When MoAu5 (P2/m) (-1.6% biaxial strain in the (001) plane) is calculated with PBEsol, the N(E) within ~0.4 eV of EF is 0.863 states/eV per atom, the largest on-site spin moment is 1.133 Bohr magnetons, the ΔE vs. the undeformed cell is 2.620 meV atom⁻¹ and the mean in-plane normal stress in the tension-positive convention is -1.381 GPa.
We ran MACE-MPA-0 (machine-learned potential) on Mn3As2O8 (P-1, No. 2) (remark: not the ground state) and found that its cell volume per atom is 14 Å³ per atom. When Mn3As2O8 (P21/c) is measured, the volume is 13.01 Å³/atom (293 K, diffraction).
We ran r²SCAN on SrGa2PtO6 (R-3, No. 148) and found that its density is 6.280 g cm⁻³, its mean NN distance is 2.017 angstrom, its unit-cell parameter a is 5.176 angstrom, its length of lattice vector c is 17.72 angstrom and its ⟨d⟩ from the Ga site to its 3 NNs is 1.950 angstrom.
When HfMn2As2 (I4/mmm, No. 139) is calculated with r²SCAN, the N(E) within ~0.2 eV of EF is 0.742 states/eV per atom.
When NaLi2MoF6 (R-3, No. 148) is calculated with HSE06 (remark: doubtful: it includes the strain energy of another functional's geometry), the E_form is -2.8 eV/atom.
When CaHfSiGeO7 (P1, No. 1) is calculated with vdW-DF2 (remark: doubtful), the hole conductivity effective mass (directional harmonic mean) is 3.193 m0.
When BaFCl (P4/nmm, No. 129) is calculated with TPSS, the calculated minimum vertical band gap is 5.650 eV.
When Ba2IrC6 (Fm-3m, No. 225) is calculated with MACE-MPA-0 (machine-learned potential), the elastic modulus C11 is -154.6 GPa, the elastic modulus C12 is 162.1 GPa and the elastic modulus C44 is 2.13 GPa.